When O12 Te1 W3 (Amm2) is calculated with HSE06@PBE (remark: doubtful: the step to a band edge, which was taken from another method's bands, may not hold here), the calculated smallest direct gap is 3.036 eV.

We ran GGA-PBE on As1 Fe1 Sb1 (Pmn2$_1$) (remark: without LO-TO splitting) and found that its top optical phonon is 297 cm-1.

We ran r2SCAN meta-GGA on Ga2 Ge1 O7 Si1 (Cm) (remark: without LO-TO splitting) and found that its top optical phonon is 1062 cm-1.

We ran HSE06@PBE on HfSnGe2O8 (Cmm2) (+2.25% biaxial strain in the (001) plane, other dimensions held) and found that its calculated smallest direct gap is 3.183 eV.

Measurements on unstrained BiVO4 (I41/amd) find a volume of 14.63 Å³/atom (diffraction). We ran SevenNet-0 (machine-learned potential) on tetragonal zircon BiVO$_4$ (I4$_1$/amd) (+2.4% uniaxial strain along [110]) and found that its volume is 14.9 Å³/atom.

We ran DFT-LDA on B2 I8 Mg1 (P-3m1) (remark: doubtful: it includes the strain energy of another functional's geometry) and found that its energy of formation is -0.45 eV/atom.

In experiments on MoN (hexagonal), the density is 9.18 g/cm³ (theoretical (full) density). When NiAs-type MoN (P63/mmc) is calculated with GGA-PBE, the lattice constant a is 2.857 Å, the lattice constant c is 5.673 Å, the density is 9.104 g/cm³ and the mean distance to the nearest neighbour is 2.176 Å.

When Hf1 Mo1 N4 Ti2 (P3m1) (at 6 GPa) is calculated with SCAN, the density of states within about 0.2 eV of the Fermi level is 0.528 states/eV per atom.

When Ge1 O4 Zr1 (I41/a) is measured, the highest zone-centre phonon is 802 cm⁻¹ (powder, Raman spectroscopy). We ran SevenNet-l3i5 (machine-learned potential) on Ge1 O4 Zr1 (Cmmm) (remark: without LO-TO splitting) and found that its top optical phonon is 740 cm-1.

When Cl6 Si1 Zn1 (P3) is calculated with revTPSS (remark: doubtful: it includes the strain energy of another functional's geometry), the energy relative to the R-3 order is 8.319 meV/atom.

As measured, unstrained Ba1 Ge1 Mn1 (P4/nmm) has an ordered moment of 3.7 μB (for Mn, by neutron diffraction). We ran vdW-DF-cx on Ba1 Ge1 Mn1 (P4/nmm) (-1.6% biaxial strain in the (001) plane) and found that its density of states within about 0.2 eV of the Fermi level is 0.526 states/eV per atom and its largest spin moment on one atom is 3.543 μB.

We ran GGA-PBE on Co1 Fe2 Ni1 (P4/mmm) (+1% biaxial strain in the (001) plane) and found that its lattice constant a is 2.920 Å, its density is 8.226 g/cm³, its mean distance to the nearest neighbour is 2.470 Å, its shortest distance from Co to its first shell of neighbours is 2.468 Å, its longest distance from Co to its first shell of neighbours is 2.920 Å and its strain normal to the (001) plane is -1.724 %.

As measured, InN (P63mc) has a C12 of 104 GPa (wurtzite, 300 K). As measured, InN (P63mc) has a C11 of 225 GPa (film, grazing-incidence inelastic x-ray scattering), a C13 of 108 GPa (film, grazing-incidence inelastic x-ray scattering) and a C33 of 265 GPa (film, grazing-incidence inelastic x-ray scattering). We ran GGA-PBEsol on wurtzite InN (remark: doubtful) and found that its shear modulus (Hill average) is 52.79 GPa, its Young's modulus (Hill average) is 140.1 GPa, its elastic constant C11 is 212.5 GPa, its elastic constant C12 is 107.9 GPa, its elastic constant C13 is 88.40 GPa and its elastic constant C33 is 221.6 GPa.

We ran PET-OMat-S (machine-learned potential) on Hg5SeTe4 (Imm2) and found that its volume is 35.7 Å³/atom.

When Pb1 S2 Zn1 (P3m1) is calculated with HSE06@PBE, the calculated band gap is 1.51 eV.

When O5 Sn1 W1 (I4mm) is calculated with r2SCAN meta-GGA, the volume is 18.6 Å³/atom.